DFT results

- Bi2MgO6 (P4_2/mnm), (001) slab, 19.6 Å film: DFT-HSE06 computed minimum direct band gap 1.522 eV; vs experiment: bulk Bi2MgO6 (trirutile, P42/mnm): band gap 1.66 eV (powder, UV-Vis diffuse reflectance)
- ZnPtSr (P-6m2), point defect Ni_Zn, 1 in 8: DFT-r2SCAN (remark: doubtful) ΔE_sub 0.9 eV